First-principles data

| crystal | symmetry | theory | result | experiment |
|---|---|---|---|---|
| NbSe3 | P21/m | r2SCAN+D3 | energy of formation -0.8 eV/atom | - |
| B2 CoAl | Pm-3m | revPBE | elastic constant C33 290 GPa; elastic constant C44 137 GPa; elastic constant C66 137 GPa | - |
| wulfenite (PbMoO4) | I41/a | r2SCAN0 | elastic constant C33 104 GPa; elastic constant C44 27.8 GPa; elastic constant C66 39.6 GPa | C33 92 GPa (wulfenite, 298 K), C44 26.7 GPa (single crystal), C66 33.7 GPa (wulfenite, 298 K) |
| β-MnS | F-43m | BLYP | volume 22 Å³/atom | volume 21.95 Å³/atom (diffraction) |
| α-Cd<sub>3</sub>P<sub>2</sub> | - | vdW-DF-cx | lattice constant a 8.731 Å; lattice constant c 12.247 Å | a = 8.764 Å (tetragonal) |
| 2H-MoSe<sub>2</sub> | - | OFR2 | bulk modulus 40 GPa | bulk modulus 45.7 GPa (2H, high-pressure X-ray diffraction) |
| HT-LiCoO2 | - | HSE06+D3 | highest phonon at Γ with LO-TO splitting 758 cm⁻¹ | - |
| Fe2P-type Pd<sub>2</sub>Si | - | DFT (r2SCAN) | longitudinal speed of sound 5.26 km/s; transverse speed of sound 2.36 km/s; Debye temperature 318 K | Debye temperature 337 K (calorimetric, low-temperature specific heat) |
| InTiPd<sub>2</sub> | Fm-3m, No. 225 | DFT (LDA) | volume 16 Å³/atom | - |
| bixbyite Y<sub>2</sub>O<sub>3</sub> | - | DFT (PBEsol) | calculated band gap 4.1 eV | band gap 5.6 eV (approximate) |
| L12 Pd<sub>3</sub>Y | Pm-3m, No. 221 | DFT (PBEsol) | net moment 0.0 μB/atom | - |
| Pt<sub>3</sub>Ta | P2<sub>1</sub>/m, No. 11 | vdW-DF-cx | energy of formation -0.7 eV/atom | - |
| delafossite GaCuO<sub>2</sub> | - | r2SCAN+rVV10 | cohesive energy 4.77 eV per atom | - |
| rock-salt RbI | Fm-3m | DFT (PBEsol) | lattice constant a 7.293 Å | a = 7.34 Å |
| TmPO<sub>4</sub> | I4<sub>1</sub>/amd, No. 141 | optB86b-vdW | bulk modulus 158 GPa | bulk modulus 135 GPa (zircon, high-pressure powder XRD) |
| BaN<sub>6</sub> | P2<sub>1</sub>/m, No. 11 | r2SCAN0 | lattice constant a 5.439 Å; lattice constant b 4.377 Å; lattice constant c 9.593 Å; cell angle β 99.21 degrees | a = 5.448, b = 4.399, c = 9.613 Å (single crystal, single-crystal X-ray diffraction, on the paper's own axes) |